tetragonal YNbO4 (space group I41/a) (at 5 GPa) was studied in PBEsol, where its average volume per atom equals 12 Å³/atom. Measurements on YNbO4 (C2/c) at ambient pressure find a volume of 12.22 Å³/atom (diffraction).
KCdSb (space group P4/nmm) (-1% biaxial strain in the (001) plane) was studied in PET-MAD-S 1.6 (machine-learned potential), where its E(ε) − E(0) equals 0.897 meV per atom and its average in-plane stress (tensile positive) equals -0.460 GPa.